We ran r²SCAN on BiCo2GaS6 [P21/m] and found that its gap slope with pressure is -0.9 meV/GPa, its calculated gap slope with log volume is 0.05 eV, its calculated least direct gap slope with log volume is -1.63 eV and its hydrostatic bulk modulus is 59.2 GPa.

We ran r2SCAN+U on Ba2CrWO6 [I4/mmm] and found that its gap slope with pressure is -85.5 meV/GPa, its calculated gap slope with log volume is 10.3 eV, its calculated least direct gap slope with log volume is 9.14 eV, its log moment slope with log volume is 0.18 and its hydrostatic bulk modulus is 120 GPa.

We ran r2SCAN+U on CaMg14VO16 [P4/mmm] and found that its gap slope with pressure is 40.3 meV/GPa, its calculated gap slope with log volume is -6.55 eV, its log moment slope with log volume is 0.08 and its hydrostatic bulk modulus is 162 GPa.

When chalcopyrite AgGaS2 [I-42d] is calculated with r²SCAN, the gap slope with pressure is 46.8 meV/GPa, the calculated gap slope with log volume is -3.20 eV, the calculated least direct gap slope with log volume is -3.20 eV and the hydrostatic bulk modulus is 68.4 GPa. In the lab, it shows a bulk modulus of 67 GPa (chalcopyrite).

When CuC3H6S3I [P-1] is calculated with r2SCAN+rVV10, the gap slope with pressure is -44.2 meV/GPa, the calculated gap slope with log volume is 0.62 eV, the calculated least direct gap slope with log volume is 0.99 eV and the hydrostatic bulk modulus is 14.0 GPa.

When BaLa2RuO7 [P2_1/c] is calculated with r²SCAN, the gap slope with pressure is -0.2 meV/GPa, the calculated gap slope with log volume is 0.02 eV, the calculated least direct gap slope with log volume is 0.14 eV, the log moment slope with log volume is 0.13 and the hydrostatic bulk modulus is 97.3 GPa.

We ran r²SCAN on CuGa2O4 (copper(II) gallate) [I4_1/amd] and found that its gap slope with pressure is 12.0 meV/GPa, its calculated gap slope with log volume is -2.17 eV, its calculated least direct gap slope with log volume is -2.18 eV, its log moment slope with log volume is -0.01 and its hydrostatic bulk modulus is 181 GPa.

We ran r²SCAN on Ba3O2(AsO4) [Cmc2_1] and found that its gap slope with pressure is -9.8 meV/GPa, its calculated gap slope with log volume is 0.48 eV, its calculated least direct gap slope with log volume is 0.58 eV, its log moment slope with log volume is 0.11 and its hydrostatic bulk modulus is 48.9 GPa.

When Ca4N2Se [Cmcm] is calculated with r²SCAN, the gap slope with pressure is 8.9 meV/GPa, the calculated gap slope with log volume is -0.60 eV, the calculated least direct gap slope with log volume is -1.09 eV and the hydrostatic bulk modulus is 67.7 GPa.

We ran r2SCAN+rVV10 on C18H18O6Zn [C2] and found that its gap slope with pressure is -77.2 meV/GPa, its calculated gap slope with log volume is 1.09 eV, its calculated least direct gap slope with log volume is 0.97 eV and its hydrostatic bulk modulus is 14.2 GPa.

When Mg3B7O13Cl [F-43c] is calculated with r²SCAN, the gap slope with pressure is 53.5 meV/GPa, the calculated gap slope with log volume is -8.47 eV, the calculated least direct gap slope with log volume is -8.40 eV and the hydrostatic bulk modulus is 158 GPa.

We ran r²SCAN on norsethite barium magnesium carbonate [R-3m] and found that its gap slope with pressure is 12.0 meV/GPa, its calculated gap slope with log volume is -0.88 eV, its calculated least direct gap slope with log volume is -1.46 eV and its hydrostatic bulk modulus is 73.9 GPa. When BaMg(CO3)2 (R-3c) is measured, the bulk modulus is 66.2 GPa (single crystal, single-crystal X-ray diffraction in a diamond-anvil cell).

When CrVO4 (chromium vanadate) [P2_1] is calculated with r2SCAN+U, the gap slope with pressure is -39.8 meV/GPa, the calculated gap slope with log volume is 6.94 eV, the calculated least direct gap slope with log volume is 7.23 eV, the log moment slope with log volume is -0.04 and the hydrostatic bulk modulus is 174 GPa. When CrVO4 (CrVO4-type, Cmcm) is measured, the bulk modulus is 63 GPa. When CrVO4 (phase II) is measured, the pressure slope of the gap is 1.9 meV/GPa (optical absorption).

When ZnCo(PO4)(OH) [P-1] is calculated with r2SCAN+U, the gap slope with pressure is 9.6 meV/GPa, the calculated gap slope with log volume is -0.52 eV, the calculated least direct gap slope with log volume is -0.52 eV, the log moment slope with log volume is 0.00 and the hydrostatic bulk modulus is 54.3 GPa.

We ran r2SCAN+U on Ba2Ti2F11 [P3_221] and found that its gap slope with pressure is -7.9 meV/GPa, its calculated gap slope with log volume is 0.38 eV, its calculated least direct gap slope with log volume is 0.38 eV, its log moment slope with log volume is 0.06 and its hydrostatic bulk modulus is 47.5 GPa.

We ran r2SCAN+rVV10 on C5H5BBrF4N [C2/c] and found that its gap slope with pressure is 24.5 meV/GPa, its calculated gap slope with log volume is -0.38 eV, its calculated least direct gap slope with log volume is -0.41 eV and its hydrostatic bulk modulus is 15.6 GPa.

We ran r2SCAN+rVV10 on C12H10CoN2O6 [C2/c] and found that its gap slope with pressure is -28.9 meV/GPa, its calculated gap slope with log volume is 0.64 eV, its calculated least direct gap slope with log volume is 0.66 eV, its log moment slope with log volume is -0.02 and its hydrostatic bulk modulus is 22.1 GPa.

When KNaEuTaO5 [P4/nmm] is calculated with r²SCAN, the gap slope with pressure is 12.8 meV/GPa, the calculated gap slope with log volume is -1.04 eV, the calculated least direct gap slope with log volume is -0.85 eV, the log moment slope with log volume is 0.08 and the hydrostatic bulk modulus is 81.7 GPa.

When C3H5ClCu2N4S [C2/c] is calculated with r2SCAN+rVV10, the gap slope with pressure is 82.6 meV/GPa, the calculated gap slope with log volume is -2.29 eV, the calculated least direct gap slope with log volume is -2.26 eV and the hydrostatic bulk modulus is 27.7 GPa.

When SrLaCoFeO6 [Cm] is calculated with r2SCAN+U, the gap slope with pressure is 19.2 meV/GPa, the calculated gap slope with log volume is -3.33 eV, the log moment slope with log volume is 0.43 and the hydrostatic bulk modulus is 174 GPa.

We ran r2SCAN+rVV10 on C8H12ClN3O [P-1] and found that its gap slope with pressure is -71.8 meV/GPa, its calculated gap slope with log volume is 1.02 eV, its calculated least direct gap slope with log volume is 0.98 eV and its hydrostatic bulk modulus is 14.2 GPa.

We ran r2SCAN+rVV10 on Y2CuInSe4 [Cmcm] and found that its gap slope with pressure is -83.8 meV/GPa, its calculated gap slope with log volume is 4.40 eV, its calculated least direct gap slope with log volume is 3.14 eV and its hydrostatic bulk modulus is 52.5 GPa.

We ran r²SCAN on BaMgO2 [P4/nmm] and found that its gap slope with pressure is 12.5 meV/GPa, its calculated gap slope with log volume is -1.24 eV, its calculated least direct gap slope with log volume is -1.04 eV and its hydrostatic bulk modulus is 99.0 GPa.

We ran r2SCAN+U+rVV10 on C4H12Cu3Mo2N2O10 [P-1] and found that its gap slope with pressure is -42.1 meV/GPa, its calculated gap slope with log volume is 2.17 eV, its calculated least direct gap slope with log volume is 2.26 eV, its log moment slope with log volume is 0.05 and its hydrostatic bulk modulus is 51.4 GPa.